{"formula": "zinc-blende VN", "xc": "PBE", "remark": "not the ground state", "atomic volume [Å^3/atom]": 11.0, "expt.": "VN (Fm-3m): volume 8.77 Å³/atom (diffraction)"}
{"formula": "SnSiO4", "sg": "C222_1", "xc": "PBE", "calculated density [g/cc]": 3.333, "mean NN distance [Å]": 1.692, "a [Å]": 7.442, "lattice constant b [Å]": 7.450, "length of lattice vector c [Å]": 7.577, "mean bond length between the Sn site and its 4 nearest neighbours [Å]": 1.955}
{"formula": "spinel ZnAl2S4", "xc": "WC", "electron effective mass m* [mₑ]": 0.42}
{"formula": "Pb5S3Te2", "sg": "R-3m", "xc": "PBEsol", "remark": "doubtful", "hole effective mass mh* harmonically averaged over directions [mₑ]": 0.108}